Computed values

[PBE0@PBE] C₂GeSi (P6̄m2, No. 187): theoretical band gap E_g = 2.8 eV
[LDA] B1 zinc oxide: theoretical band gap E_g = 0.7 eV [expt.: ZnO (wurtzite, P63mc): band gap 3.37 eV]
[PBEsol] Ag₂BiNaTe₄ (I4̄2m, No. 121): theoretical band gap E_g = 0.0 eV
[HSE06] InGaAlSb3 (P3m1): theoretical band gap E_g = 0.2 eV
[PBE0] Mg₂N₂Sr (P3̄m1, No. 164), -1.2% biaxial strain in the (0001) plane: theoretical band gap E_g = 3.5 eV
[r2SCAN+rVV10] cubic perovskite cesium calcium chloride (Pm3̄m, No. 221): theoretical band gap E_g = 6.1 eV
[HSE06@PBE] LiO₆RbTa₂ (Pmm2, No. 25): theoretical band gap E_g = 4.0 eV
[PBE+D3(BJ)] Hf₂SeTe₃ (P3m1, No. 156), on the lattice of Mo2SeTe3: theoretical band gap E_g = 0.0 eV
[HSE06@PBE] MgO₂Zn (P3m1, No. 156), -1.5% biaxial strain in the (0001) plane: theoretical band gap E_g = 3.1 eV [expt.: MgO2Zn (alloy, P63mc): band gap 4.5 eV (film)]
[B3LYP+D3(BJ)] AlGaN₈Y₆ (C2/m, No. 12): theoretical band gap E_g = 2.0 eV
[HSE06@PBE] SiO2 (Cmce), +1.5% uniaxial strain along [010], other dimensions held: theoretical band gap E_g = 7.2 eV [expt.: unstrained SiO2 (phase not stated): band gap 9.1 eV (298 K)]
[GW (G0W0@PBE)] Al₄P₃Sb (P4̄3m, No. 215), +1% uniaxial strain along [001]: theoretical band gap E_g = 1.1 eV
[GW (G0W0@PBE)] AlAsGa₂P₂ (P3m1, No. 156): theoretical band gap E_g = 2.1 eV
[PBEsol] GeO₄Ti (P312, No. 149), on the lattice of GeSiO4: theoretical band gap E_g = 4.1 eV
[r2SCAN] AsBaNi₂Sb (I4mm, No. 107): theoretical band gap E_g = 0.0 eV
[LDA] orthorhombic GeS (Pnma): theoretical band gap E_g = 1.0 eV [expt.: band gap 1.59 eV (single crystal, room-temperature absorption)]
[HSE06@PBE] Mg2ZnHgSTe3 (Pmm2), +1% biaxial strain in the (001) plane: theoretical band gap E_g = 1.4 eV
[HSE06@PBE] gamma-tellurium dioxide, +2.4% uniaxial strain along [100]: theoretical band gap E_g = 4.1 eV [expt.: unstrained TeO2 (P41212): optical gap 3.5 eV]
[HSE06@PBE] 2H-tungsten diselenide, +1.2% biaxial strain in the (0001) plane: theoretical band gap E_g = 1.3 eV [expt.: unstrained WSe2 (2H, P63/mmc): band gap 1.2 eV (bulk, indirect)]
[GFN1-xTB (tight binding)] S₇SeW₄ (Pm, No. 6): theoretical band gap E_g = 1.7 eV
[LDA] Hg₄STe₃ (Pmm2, No. 25): theoretical band gap E_g = 0.0 eV
[PBE0@PBE] monoclinic GaAlO3 (C2/m): theoretical band gap E_g = 5.9 eV [expt.: GaAlO3 (alloy, R-3c): band gap 6.45 eV (film, XPS energy-loss onset)]
[PBEsol] GaInP₂ (P3m1, No. 156), +1% uniaxial strain along [0001]: theoretical band gap E_g = 0.6 eV [expt.: unstrained Ga0.5In0.5P (alloy, F-43m): band gap 1.9 eV (298 K, direct, random alloy (disordered Ga/In))]
[PBEsol+D3] sinoite (disilicon dinitride oxide): theoretical band gap E_g = 5.0 eV
[PBE] C₆NbTa₃Ti₂ (C2, No. 5), at 5 GPa: theoretical band gap E_g = 0.0 eV
[PBEsol] Nb₃P₄Ta (C2, No. 5), +1.5% biaxial strain in the (001) plane: theoretical band gap E_g = 0.0 eV
[GFN1-xTB (tight binding)] bromargyrite (silver bromide): theoretical band gap E_g = 1.8 eV [expt.: band gap 2.69 eV (an indirect gap, at 4.2 K, by optical absorption, on a pure crystal)]
[HSE06+D3(BJ)] Br₄Cs₆O (R3̄c, No. 167): theoretical band gap E_g = 2.8 eV
[GLLB-SC] cubic ClCsO₄, +2.4% biaxial strain in the (001) plane: theoretical band gap E_g = 9.8 eV
[r2SCAN+rVV10] PtSe₄Zr (P3̄m1, No. 164) (remark: doubtful: the gap is so narrow that the bands may be crossed or inverted): theoretical band gap E_g = 0.1 eV
[PBEsol] BaSrTi₂O₆ (BST50) (Imm2, No. 44): theoretical band gap E_g = 2.2 eV [expt.: Ba0.5Sr0.5TiO3 (alloy, Pm-3m): optical gap 3.2 eV (film, spin-coated at 8000 rpm on Si(100), annealed 850 C, reflectance Tauc plot)]
[PBE0@PBE] 4H-ZnSe (P63mc): theoretical band gap E_g = 3.1 eV [expt.: ZnSe (F-43m): band gap 2.7 eV (p-type)]